Calculated properties

With r2SCAN+rVV10, we obtain for PoOCl2 [P21/m] a volume of 25 Å³ per atom.
Calculations on ScAlO3 perovskite [Pnma] with PBE0 yield a volume of 9 Å³ per atom. Measurements on it find a volume of 9.30 Å³/atom (293 K, diffraction).
Calculations on Ca2ZnO2Cl2 [I4/mmm] with r2SCAN+rVV10 yield a volume of 16 Å³ per atom.
With r²SCAN, we obtain for CaYOF3 [R3m] a volume of 13 Å³ per atom.
Calculations on Ba$_{2}$ZnTeO$_{6}$ [#166] with r²SCAN yield a volume of 14 Å³ per atom.
With r2SCAN+rVV10, we obtain for B4O5S [P-1] a volume of 13 Å³ per atom.
Calculations on Cs4LiAlO4 [I-4] with PBE yield a volume of 29 Å³ per atom.
With r²SCAN, we obtain for Na3VO4 [Pnma] a volume of 12 Å³ per atom.
Calculations on Y10Mg11In12O44 [P1] with r²SCAN yield a volume of 13 Å³ per atom.
With r2SCAN+rVV10, we obtain for YCI [C2/m] a volume of 25 Å³ per atom. As measured, it has a volume of 24.03 Å³/atom (diffraction).
Calculations on yttrium nickel silicide (YNiSi) [#129] with r²SCAN yield a volume of 18 Å³ per atom.
With r²SCAN, we obtain for niobium vanadium silicide (Nb$_{3}$V$_{2}$Si$_{3}$) [#193] a volume of 15 Å³ per atom.